Mg₂TeO₅ (space group C2/c) by hybrid DFT (HSE06) => calculated Eg^dir 4.56 eV
Cu₃Pd₂Pm (space group Imm2) by DFT (r2SCAN) => mean atomic volume 16.0 A^3/atom
EuSrH₄ (space group P2₁/m) by r²SCAN+rVV10 => net magnetization 1.17 μB/atom
ZnPt₃W (space group Imm2), no spin by DFT (r2SCAN) => mass density 18.50 g/cc, cohesive energy per atom 5.65 eV atom⁻¹, Fermi-level density of states 0.39 per eV per atom
FeF₃ (space group P2₁) by r²SCAN+U => largest site-resolved magnetic moment 4.10 μB, magnetization 0.00 T, energetic preference for ferromagnetism over the lowest-lying alternative ordering -105 meV per magnetic atom; vs experiment: FeF3 (R-3c): saturation magnetisation = 0.004 T (300 K, weak net moment of antiferromagnet); FeF3 (pyrochlore, Fd-3m): ordered moment = 3.32 μB (for Fe, neutron diffraction)
NaHF₂ (space group I4̄m2), no spin by DFT (PBE) => mean atomic volume 16.8 A^3/atom; vs experiment: NaHF2 (R-3m): volume = 11.98 Å³/atom (diffraction)
Ag2Be3Te4 (space group P-4m2) by hybrid DFT (HSE06) => calculated VBM–CBM gap 1.74 eV
Li₂RbBr₃ (space group Cmc2₁) by r²SCAN+rVV10 => formation energy from the elements -1.79 eV atom⁻¹
OsTaP (space group Pnma), compare: mixture by BEEF-vdW against the same mixture => formation energy from competing phases (BEEF-vdW) 71 meV/atom
Os₂Sr₂O₇ (space group Fd3̄m) by DFT (r2SCAN) => mean atomic volume 13.0 A^3/atom
CoVSbAs (space group P3m1) by DFT (r2SCAN) => calculated VBM–CBM gap 0.00 eV
RuMg₂H₄ (space group Cmcm) by DFT (PBE) => mean atomic volume 10.2 A^3/atom; vs experiment: volume = 10.00 Å³/atom (diffraction)
AgYBaSe₃ (space group Cmcm) by hybrid DFT (HSE06) => calculated VBM–CBM gap 2.07 eV
AlTi4N3 (space group P63/mmc) by DFT (r2SCAN) => bulk modulus K 213 GPa; vs experiment: bulk modulus = 216 GPa (powder, synchrotron X-ray diffraction in a diamond anvil cell to 55 GPa)
Tl5BiO4 (space group P1) by DFT (r2SCAN) => formation energy from the elements -0.77 eV atom⁻¹
rock-salt MnO (space group Fm3̄m) by hybrid DFT (HSE06) => net magnetization 0.00 μB/atom